DFT results

PBE0 predicts that monoclinic Sc2InGaSiO8 [Cm, No. 8] has a computed VBM–CBM gap of 5.43 eV.
PBE gives rock-salt tin monophosphide [Fm-3m, No. 225] an average volume per atom of 21.8 A^3/atom.
r²SCAN gives tetragonal PrBi2O4I [P4/mmm, No. 123] (remark: doubtful: it includes the strain energy of another functional's geometry) a ΔH_f of -2.09 eV/atom.
PBEsol predicts that marcasite-type ruthenium diantimonide has a bulk elastic modulus of 132 GPa.
LDA (VWN) gives HgZn5S6 [P3m1] a computed VBM–CBM gap of 0.66 eV.
PBE gives TaCuAl2 [I4/mmm] a density of states within about 0.2 eV of the Fermi energy of 1.092 states/eV per atom and an average Fermi velocity of 2.765 10⁵ m/s.
PBEsol gives hexagonal La2CoP2Se [P-6m2, No. 187] a computed VBM–CBM gap of 0.00 eV.
PET-OMat-S (machine-learned potential) predicts that orthorhombic NbZr2CN2 [Immm, No. 71] has a Voigt–Reuss–Hill shear modulus of 146.8 GPa and a VRH-averaged elastic modulus E of 368.0 GPa.
PBE predicts that erniggliite (Tl2As2SnS6) has a C33 of 21.32 GPa, a C44 of 6.98 GPa, an isotropic Poisson ratio (VRH) of 0.288, a v_L (polycrystal) of 2.846 km/s, a polycrystalline transverse sound velocity of 1.552 km/s and a Debye temperature Θ_D from the average sound velocity of 171.8 K.
RPBE gives trigonal TaNbC [P3m1, No. 156] (+1.5% biaxial strain in the (10-10) plane) a computed VBM–CBM gap of 0.00 eV.
PET-OMAD-S+D3(BJ) (machine-learned potential) gives B2 cesium chloride (-0.75% biaxial strain in the (110) plane) an average volume per atom of 31.2 A^3/atom. Experimentally, unstrained CsCl (Pm-3m) has a volume of 34.84 Å³/atom (diffraction).
r²SCAN gives trigonal Cu2FeSSe2 [P3m1, No. 156] (+2% uniaxial strain along [11-20]) a density of states within about 0.4 eV of the Fermi energy of 0.444 states/eV per atom, a spin polarisation of the electronic states near the Fermi level of -14.28 % and a largest local spin magnetic moment μ_spin of 3.021 Bohr magnetons.